Crystal; Symmetry; observed; Functional; Volume per atom [Å³ per atom]
hexagonal LiGaGe; #186; volume 17.07 Å³/atom (diffraction); r2SCAN+rVV10; 16.9
rhombohedral Na5AuSb2; #166; -; r2SCAN+rVV10; 26.8
trigonal BaCa2Cl6; #162; -; r2SCAN+rVV10; 31.0
CsCl-type rhodium aluminide; -; -; r2SCAN meta-GGA; 13.2
orthorhombic silver iodide (AgI); #63; AgI (P6mm): volume 34.45 Å³/atom (diffraction); r2SCAN+rVV10; 30.5
tetragonal LiCuI2; #122; -; r2SCAN meta-GGA; 29.9
Zr3Ru2Rh4B6; P1; -; r2SCAN meta-GGA; 11.9
hexagonal La3PtIn5; #189; -; r2SCAN meta-GGA; 26.9
LiNi2ZnB2; Amm2; -; r2SCAN meta-GGA; 10.2
CdHSeF; P6cc; -; r2SCAN meta-GGA; 19.0
cubic Rb2LiYF6; #225; -; r2SCAN meta-GGA; 15.5
SrRh4Ga3Ge3; P-6m2; -; r2SCAN meta-GGA; 16.6
InAlSiS4; I222; -; r2SCAN meta-GGA; 25.8
orthorhombic Cs3CuPdS4; #36; -; r2SCANh; 31.1
trigonal Ti36Al20N21; #156; -; r2SCAN meta-GGA; 12.8
orthorhombic yttrium phosphate (YPO4); #63; YPO4 (I41/amd): volume 11.87 Å³/atom (diffraction); r2SCAN meta-GGA; 12.1